Calculations on Al5 Ni1 in I4/mcm, no. 140 with r2SCAN yield a V/N of 15 Å³/atom.

With HSE06, we obtain for O6 Ti1 V2 in P42/mnm, no. 136 a V/N of 10 Å³/atom.

With r2SCAN+U+rVV10, we obtain for O4 Ti1 V2 in Fd-3m, no. 227 a V/N of 11 Å³/atom.

With r2SCAN, we obtain for Ga3 Ta1 in I4/mmm, no. 139 a V/N of 16 Å³/atom. Measurements on it find a volume of 16.05 Å³/atom (diffraction).

With r2SCAN+U, we obtain for Cr5 O12 in Pbcn, no. 60 a V/N of 12 Å³/atom.

Calculations on Cr2 Rh5 in C2/c, no. 15 with r2SCAN yield a V/N of 14 Å³/atom.

Calculations on Ca2 O1 P2 Sr2 in I4/mmm, no. 139 with r2SCAN+rVV10 yield a V/N of 23 Å³/atom.

Calculations on Bi1 Ir1 O6 Sr2 in R-3, no. 148 with r2SCAN yield a V/N of 14 Å³/atom.

With r2SCAN, we obtain for Ba4 C4 F2 Mg1 N8 in I-4, no. 82 a V/N of 18 Å³/atom.

With r2SCAN, we obtain for Al1 Fe2 Y1 in Pmma, no. 51 a V/N of 17 Å³/atom.

With HSE06, we obtain for Mn1 O3 Si1 in C2/c, no. 15 a V/N of 12 Å³/atom. Experiment gives Mn1 O3 Si1 (P-1) a volume of 11.60 Å³/atom (diffraction).

With SCAN, we obtain for half-Heusler ScPdBi in F-43m, no. 216 a V/N of 22 Å³/atom.